DFT results

ordered SnSe0.5Te0.5 (#166) by PBE => volume per atom 30.2 Å^3/atom
TaWMo2Se8 (Pmm2) by PBE+D3(BJ) => volume per atom 20.1 Å^3/atom
InGaMgO4 (#160) by r2SCAN => volume per atom 11.6 Å^3/atom
ordered In0.5Al0.5N (#115) by PET-OMat-S (machine-learned potential) => volume per atom 13.1 Å^3/atom
ordered In0.75Ga0.25Te0.5Se0.5 (#8), -1% uniaxial strain along [100] by LDA => volume per atom 30.2 Å^3/atom
ordered In0.4Ga0.6P0.2Sb0.8 (#160) by PW91 => volume per atom 31.1 Å^3/atom
wurtzite AlAs (#186) by MACE-MPA-0 (machine-learned potential) => volume per atom 23.5 Å^3/atom; vs lab value: AlAs (F-43m): volume 22.67 Å³/atom (diffraction)
In6N5P (#8) by MACE-MPA-0 (machine-learned potential) => volume per atom 17.5 Å^3/atom
InGaO3 (#12), at 16 GPa by r2SCAN => volume per atom 10.5 Å^3/atom; vs lab value: InGaO3 (P63/mmc) at ambient pressure: volume 11.42 Å³/atom (diffraction)
Ga4AlNAs4 (#160) by PBE => volume per atom 21.6 Å^3/atom
CdZn5S4Se2 (#156), +0.8% uniaxial strain along [1-100] by MACE-MPA-0+D3(BJ) (machine-learned potential) => volume per atom 21.5 Å^3/atom
BiSbS3 (#71) by r²SCAN+D3(BJ) => volume per atom 24.6 Å^3/atom